We ran PBE0@PBE on the orthorhombic HInO₂ (100) surface (Pmn2₁) (6.5 Å thick film) and found that its calculated smallest direct gap is 4.348 eV. In experiments on HInO2 (Pmn21), the optical gap is 3.7 eV (at an unstated temperature, by diffuse reflectance, on a powder). We ran r²SCAN on SrCaGe (Pnma) and found that its calculated smallest direct gap is 0.738 eV. We ran GGA-PBE on wurtzite cadmium sulfide (P6₃mc) and found that its calculated smallest direct gap is 1.227 eV. In the lab, it shows a band gap of 2.42 eV. We ran LAK on the (110) surface of beta-HgS (F-43m) (10.4 Å film) and found that its calculated smallest direct gap is 0.893 eV. Experiment gives HgS (F-43m) an optical gap of 0.54 eV (film, absorption edge from transmission and reflection).